Calculated properties

1. Bi8Te9 in R-3m, +2% biaxial strain in the (0001) plane, other dimensions held: rVV10 strain energy per atom 7.613 meV/atom, mean biaxial stress (tension positive) 1.612 GPa
2. GeSi$_{2}$N$_{4}$ in P2$_{1}$/m, no. 11, at 15 GPa: PBEsol a-axis lattice constant 7.560 Å, unit cell dimension b 2.913 Å, c-axis length 7.619 Å, crystal density 4.204 g cm⁻³, mean distance to the closest neighbouring atom 1.718 Å, minimum first-shell distance around N 1.701 Å
3. 6H-SiC in P63mc, +4.5% biaxial strain in the (0001) plane: GFN1-xTB (tight binding) orientationally averaged effective hole mass (harmonic average) 0.758 m₀, strain energy per atom 64.20 meV/atom, mean biaxial stress (tension positive) 18.72 GPa; vs measured: unstrained SiC (6H, P63mc): hole mass 1 m_e
4. ScInN2 in C2/m, -0.75% biaxial strain in the (001) plane: r²SCAN (remark: doubtful) orientationally averaged effective hole mass (harmonic average) 0.560 m₀
5. AuBS$_{2}$ in I$\bar{4}$2d, no. 122: PBE electron band mass 0.21 m₀
6. t-Te: PBE (remark: without LO-TO splitting) maximum zone-center phonon frequency (no LO-TO splitting) 130 cm^-1; vs measured: highest zone-centre phonon 141 cm⁻¹ (Raman at room temperature)
7. GaB4P5 in Cm, +2.4% biaxial strain in the (001) plane: PET-OMat-S (machine-learned potential) volume per atom 13.7 Å³ per atom
8. Ga3YN4 in P-43m, on the lattice of Ga3InN4: GFN1-xTB (tight binding) G$_{VRH}$ 30.64 GPa, VRH-averaged elastic modulus E 74.87 GPa, elastic modulus C$_{11}$ 84.56 GPa, elastic modulus C$_{12}$ 25.02 GPa, elastic modulus C$_{44}$ 31.23 GPa, Poisson's ratio from the Hill-averaged bulk and shear moduli 0.222
9. GdLaB$_{12}$ in Fm$\bar{3}$m, no. 225, +2% uniaxial strain along [110]: PBEsol volume per atom 10.0 Å³ per atom
10. MnPt5Ni6 in P4/mmm, -1% biaxial strain in the (001) plane: PET-OMat-S (machine-learned potential) volume per atom 13.0 Å³ per atom
11. GeSiO4 in P63mc: MACE-MPA-0+D3(BJ) (machine-learned potential) volume per atom 19.1 Å³ per atom
12. ordered Sn$_{0.75}$Ge$_{0.25}$O$_{2}$ in P2, no. 3: rSCAN electron band mass 0.21 m₀
13. MgScGaO4 in R3m, -1.5% biaxial strain in the (0001) plane: PBEsol electron band mass 0.41 m₀
14. MgFeCo$_{2}$ in Fm$\bar{3}$m, no. 225: SevenNet-0 (machine-learned potential) polycrystalline P-wave velocity 5.937 km s⁻¹, transverse sound velocity v$_{t}$ of the polycrystalline aggregate 2.739 km s⁻¹, θ$_{D}$^el 396.6 K
15. Ti$_{2}$LaKO$_{6}$ in Fm$\bar{3}$m, no. 225: PET-OMAD-S (machine-learned potential) energy relative to the P4/mmm ordering with 33% unlike pairs 10.56 meV/atom
16. wurtzite InN in P6$_{3}$mc, no. 186: GFN1-xTB (tight binding) lowest optical-branch frequency at the BZ center (negative for an imaginary mode) 67.94 cm^-1
17. SnGeO4 in P-421m: PBE0@PBE calculated band gap 3.61 eV
18. ordered Hg$_{0.25}$Zn$_{0.75}$S in P3m1, no. 156, +3.38% shear strain between [1-100] and [11-20]: Stillinger-Weber (force field) strain energy per atom 2.070 meV/atom, stress in shear 0.904 GPa
19. RbBr2Cl in P4/mmm: PBEsol a-axis lattice constant 4.559 Å, c-axis length 8.033 Å, crystal density 2.792 g cm⁻³, mean distance to the closest neighbouring atom 2.704 Å
20. WTiN in P3m1, no. 156, -1.5% uniaxial strain along [0001]: PBE average Poisson strain 0.465 %
21. NiPtFe$_{2}$ in Pmmm, no. 47: RPBE volume per atom 13.1 Å³ per atom
22. ZnGe$_{2}$HfO$_{5}$ in P3m1, no. 156: rev-vdW-DF2 volume per atom 15.1 Å³ per atom
23. willemite-II Si$_{3}$N$_{4}$, at 5 GPa: PBE volume per atom 9.6 Å³ per atom; vs measured: Si3N4 (P63/m) at ambient pressure: volume 10.42 Å³/atom (diffraction)
24. Ca6CN2Te in P4/mmm: MS2 calculated E$_{g}$ (direct) 0.405 eV